DFT results

1. AgPbSeF (P4/nmm), ε_biax = -1% in the (001) plane: r²SCAN+rVV10+SOC volume per atom 19.7 Å3/atom
2. V₃GaO₈ (Cm), [010] axis strained uniaxially by -2.4%: SevenNet-l3i5 (machine-learned potential) volume per atom 11.8 Å3/atom
3. W₂Ni₆MgZn₃ (I4mm): DFT (PBEsol) volume per atom 12.3 Å3/atom
4. delafossite AgAlO₂ (R3̄m): PBEsol+D3(BJ) volume per atom 10.8 Å3/atom; vs observed: AgAlO2 (P63/mmc): volume 11.09 Å³/atom (diffraction)
5. HgPb₂Sn₂Te₅ (Imm2): DFT (PBEsol) volume per atom 31.1 Å3/atom
6. LaY₃Ag₂ (P4/mmm): r2SCAN meta-GGA volume per atom 27.8 Å3/atom
7. W5Ru3 (P4/mmm): MACE-MPA-0 (machine-learned potential) volume per atom 15.1 Å3/atom
8. Ca₂PdN₂ (I4/mmm): r²SCAN-L volume per atom 15.8 Å3/atom
9. CaO2 (Cmcm): PBEsol+D3 volume per atom 13.5 Å3/atom
10. Rh₂IrSb (I4/mmm): HISS volume per atom 14.9 Å3/atom
11. Ca₆S₅Se (C2/m), [100] axis strained uniaxially by -1%: vdW-DF3-opt2 volume per atom 23.0 Å3/atom
12. W₂AgRh (Pmm2): r2SCAN meta-GGA volume per atom 15.3 Å3/atom
13. RbAu₂PTe₄ (I222): rev-vdW-DF2 (remark: doubtful: it relaxed to a cell whose proportions differ from the given one's by over 8%) volume per atom 34.1 Å3/atom
14. Y2GaSb4 (P-4m2): optPBE-vdW volume per atom 28.1 Å3/atom
15. AgNCO (P2₁/m): r²SCAN+D3(BJ) volume per atom 14.2 Å3/atom; vs observed: volume 14.89 Å³/atom (diffraction)
16. Rb₂HCl (P4/mmm): PET-OMAD-S (machine-learned potential) volume per atom 32.2 Å3/atom
17. Li₂ZrF₆ (P3̄1m): r2SCAN meta-GGA volume per atom 10.9 Å3/atom; vs observed: volume 11.09 Å³/atom (diffraction)
18. ordered In₀.₇₅Al₀.₂₅Bi (Pm): r²SCAN+SOC volume per atom 37.1 Å3/atom
19. Ti₂CuPtGa₂ (P6̄m2): DFT (PBEsol) volume per atom 14.5 Å3/atom
20. HfZrCS (P6̄m2): DFT-LDA volume per atom 14.4 Å3/atom
21. WRuAg₂ (Ama2): r²SCAN+D3(BJ)-ATM volume per atom 16.1 Å3/atom
22. BaSi₆N₈O (Imm2), under 6 GPa pressure: r2SCAN meta-GGA volume per atom 11.6 Å3/atom
23. Sr₃Al₂As₄ (C2/c), ε_biax = +1.5% in the (100) plane: DFT (PBEsol) volume per atom 26.8 Å3/atom
24. BaFeSeO₆ (P312): r²SCAN+rVV10 volume per atom 13.3 Å3/atom
25. NaLi₂Zr₃Rh₃Sn₃ (Imm2): HSE06 hybrid DFT volume per atom 17.0 Å3/atom
26. Zn₂CdSe₃ (I2₁2₁2₁): DFT (PBEsol) volume per atom 21.6 Å3/atom
27. Cd₃Mg₂SeTe₄ (I4̄m2): AM05 volume per atom 32.8 Å3/atom
28. NaAgO (Cmme): MACE-MPA-0 (machine-learned potential) volume per atom 16.3 Å3/atom; vs observed: NaAgO (I-4m2): volume 17.37 Å³/atom (diffraction)
29. ScV3O6 (R3): r2SCAN meta-GGA volume per atom 10.4 Å3/atom
30. InGa₃N₃As (Cm), ε_biax = +1% in the (010) plane: r2SCAN meta-GGA volume per atom 14.9 Å3/atom
31. AgTl₂AlF₆ (Fm3̄m): r2SCAN meta-GGA volume per atom 15.2 Å3/atom
32. MgCo₂In (Fm3̄m): r2SCAN meta-GGA volume per atom 13.9 Å3/atom